DFT results

PBEsol run on IrRh2Sn (I4/mmm), +2.4% uniaxial deformation along [001] finished: volume = 15.2 Å³ per atom
SevenNet-l3i5 (machine-learned potential) run on ordered Si0.5Ge0.25Sn0.25 (Pmm2), -1.6% isotropic strain within the (001) plane finished: volume = 24.1 Å³ per atom
PET-MAD-S 1.6 (machine-learned potential) run on WTiS4 (Imma), at a pressure of 20 GPa finished: volume = 15.3 Å³ per atom
PBE run on Sr2WO5 (Pnma) finished: volume = 14.2 Å³ per atom
MACE-MPA-0+D3(BJ) (machine-learned potential) run on ordered Hf0.5Zr0.5S2 (P-3m1), -0.8% isotropic strain within the (0001) plane finished: volume = 21.6 Å³ per atom
GFN1-xTB (tight binding) run on PbGe5C2 (P3m1), at a pressure of 0.5 GPa finished: volume = 18.9 Å³ per atom
GFN1-xTB (tight binding) run on SnSi11 (C222), +1.5% isotropic strain within the (001) plane finished: volume = 17.6 Å³ per atom
PBE run on chalcopyrite zinc tin arsenide finished: volume = 26.2 Å³ per atom [observed: volume = 25.04 Å³/atom (diffraction)]
PBE+D3(BJ) run on hcp gold (P63/mmc) finished: volume = 17.2 Å³ per atom [observed: volume = 17.77 Å³/atom (diffraction)]
LDA run on α-quartz silica, -1% isotropic strain within the (0001) plane finished: volume = 11.6 Å³ per atom [observed: unstrained SiO2 (P3121): volume = 12.56 Å³/atom (diffraction)]
PBEsol run on LiFeNO4 (Pnma) (remark: not the ground state) finished: volume = 9.0 Å³ per atom
SevenNet-l3i5+D3(BJ) (machine-learned potential) run on InGaPSb (Pmm2), +2.4% isotropic strain within the (100) plane finished: volume = 27.7 Å³ per atom
PBEsol run on lutetium tantalate (P-4m2), at a pressure of 10 GPa finished: volume = 10.6 Å³ per atom [observed: LuTaO4 (P2/c) at ambient pressure: volume = 11.92 Å³/atom (diffraction)]
MACE-MPA-0 (machine-learned potential) run on Mn3CoO4 (R-3m) finished: volume = 11.3 Å³ per atom
GFN1-xTB (tight binding) run on ScGaAl2P4 (P4/mmm), +3% isotropic strain within the (001) plane finished: volume = 17.9 Å³ per atom
PBEsol run on SnPbTe2 (R-3m) finished: volume = 32.3 Å³ per atom
GFN1-xTB (tight binding) run on 3C-germanium carbide, -2% isotropic strain within the (001) plane finished: volume = 12.1 Å³ per atom
MACE-MPA-0 (machine-learned potential) run on TiNiSi4 (Amm2), at a pressure of 5 GPa finished: volume = 12.6 Å³ per atom
GFN1-xTB (tight binding) run on NbSSe (P3m1) finished: volume = 16.2 Å³ per atom
LDA run on Sc6InN7 (R-3m) finished: volume = 11.1 Å³ per atom
PBEsol run on ZnMn2Se4 (Fd-3m) finished: volume = 21.2 Å³ per atom
PBE+D3(BJ) run on tin(IV) fluoride (I4/mmm), at a pressure of 2 GPa finished: volume = 13.0 Å³ per atom [observed: SnF4 (I4/mmm) at ambient pressure: volume = 13.01 Å³/atom (diffraction)]
PBEsol run on La2MnFeO6 (R-3), +1% uniaxial deformation along [0001] (remark: not the ground state) finished: volume = 11.7 Å³ per atom
PET-OMAD-S (machine-learned potential) run on RbYCdN2 (P222), +2.4% isotropic strain within the (100) plane finished: volume = 25.1 Å³ per atom
PBE run on ZrMnSn2 (Pmm2), (010)-layered antiferromagnetic order finished: volume = 21.8 Å³ per atom
PBEsol run on Ba2PCl (R-3m), +0.8% uniaxial strain along [11-20] finished: volume = 34.0 Å³ per atom [observed: unstrained Ba2PCl (R-3m): volume = 35.15 Å³/atom (diffraction)]
GFN1-xTB (tight binding) run on WMoS3Se (P3m1), -1% biaxial strain in the (0001) plane (remark: doubtful: it relaxed to a cell whose proportions differ from the given one's by over 8%) finished: volume = 17.4 Å³ per atom
PBEsol run on Ti8CN3 (P2/m) finished: volume = 12.2 Å³ per atom
SevenNet-l3i5 (machine-learned potential) run on ordered Mg0.5Zn0.5O (R-3m) finished: volume = 9.9 Å³ per atom
PBEsol run on PtNi3Al4 (Cmmm) finished: volume = 12.4 Å³ per atom
MACE-MPA-0 (machine-learned potential) run on Ni3Pd (Fm-3m), at 4 GPa finished: volume = 11.9 Å³ per atom
PBEsol run on Li2Mg4CoAu (R-3m), +1.2% uniaxial strain along [0001] finished: volume = 16.5 Å³ per atom